Calculated properties

In2AlN2As (P3m1), -2% biaxial strain in the (0001) plane | HSE06 | calculated band gap E_g: 0.00 eV
SrGaAlSe4 (P4/nbm) | r2SCANh | calculated band gap E_g: 2.85 eV
CrMn2I6 (C2/m), +1% biaxial strain in the (001) plane | rev-vdW-DF2 | calculated band gap E_g: 0.00 eV
GaSb3S3Te3 (Pm), -1.5% uniaxial strain along [010] | LDA (VWN) | calculated band gap E_g: 0.00 eV
delafossite copper scandium oxide (R-3m, #166) | HSE06 | calculated band gap E_g: 3.63 eV; vs measured: optical gap 3.88 eV (3-layer polytype, powder, UV-vis absorption spectra)
Na4ZnSb2 (R-3m) | HSE12 | calculated band gap E_g: 1.51 eV
Ti3Al (P63/mmc), +1.8% shear strain between [1-100] and [0001] | SCAN+rVV10 | calculated band gap E_g: 0.00 eV; vs measured: unstrained Ti3Al (P63/mmc): band gap 0 eV (metallic, no gap)
orthorhombic silicon disulfide, +2% [001] uniaxial strain, lateral dimensions fixed | rev-vdW-DF2 (remark: doubtful: it relaxed to a cell whose proportions differ from the given one's by over 8%) | calculated band gap E_g: 2.51 eV
MoRuCo (P6_3/mmc, #194), uniaxial strain ε = +2.25% along [1-100] | LDA | calculated band gap E_g: 0.00 eV
Sn2PbSi5 (Cmm2, #35), in the Sn2GeSi5 lattice | LAK | calculated band gap E_g: 0.00 eV
FeAg2CuO4 (P2/m, #10), shear strain of +6.75% between the [010] and [001] directions | PBEsol | calculated band gap E_g: 0.00 eV
CaRuC (P4/nmm, #129), at a pressure of 4.5 GPa | r2SCAN | calculated band gap E_g: 0.00 eV
MnCo3Pt2Ni2 (P-4m2, #115), at a pressure of 12 GPa | MS-B86bl | calculated band gap E_g: 0.00 eV
lutetium niobate (I4_1/a, #88), in the LuBiO4 lattice | BLYP | calculated band gap E_g: 3.72 eV
SrAg2S2 (I41/amd), +1.5% uniaxial strain along [100] | r2SCAN | calculated band gap E_g: 2.48 eV
C18H12P4 (P-1, #2), at a pressure of 2 GPa | HSE06+D3 | calculated band gap E_g: 0.93 eV
C2H5N11O2 (P-1, #2), at a pressure of 4.5 GPa | r2SCAN+D3(BJ) | calculated band gap E_g: 1.86 eV
W2HfS2Se2Te2 (P3m1) | HSE06+D3(BJ) | calculated band gap E_g: 0.00 eV
LiCu2TaSeS3 (Ima2, #46) | HSE06 | calculated band gap E_g: 2.75 eV
Mg3MnO4 (Cmmm, #65), in the Mg3CuO4 lattice | PBEsol | calculated band gap E_g: 0.49 eV
BAl4P4As (I-4, #82) | r2SCAN+D3(BJ) | calculated band gap E_g: 1.64 eV
Cu4P3Se4 (P-1, #2) | TASK | calculated band gap E_g: 1.35 eV
Mg3HgZn2S6 (P1), P1 order with 50% unlike pairs | HSE06 | calculated band gap E_g: 3.19 eV
PdPt2NiGe2 (P3m1), at 4.5 GPa | PBEsol | calculated band gap E_g: 0.00 eV
Pb3Zn2SeTe4 (R3m) | HSE06 | calculated band gap E_g: 0.00 eV
Al2SSeTe (Cm, #8) | LAK | calculated band gap E_g: 1.97 eV
LaRu2In2B (P4/mmm, #123) | r2SCAN | calculated band gap E_g: 0.00 eV
Nb3WFe2 (P4/mmm), no spin | vdW-DF-cx | calculated band gap E_g: 0.00 eV
C10H11NTe (P-1, #2), at a pressure of 4 GPa | LDA | calculated band gap E_g: 2.34 eV
Li8SnSiO8 (Amm2) | GLLB-SC | calculated band gap E_g: 6.46 eV
fct CoPt, (001) plane strained biaxially by -2.25%, remaining dimensions unchanged | WC | calculated band gap E_g: 0.00 eV; vs measured: unstrained CoPt (phase not stated): band gap 0 eV (metallic, no gap)
Ni3ZnO7 (R-3, #148), +1% (0001) biaxial strain | HSE06 | calculated band gap E_g: 2.58 eV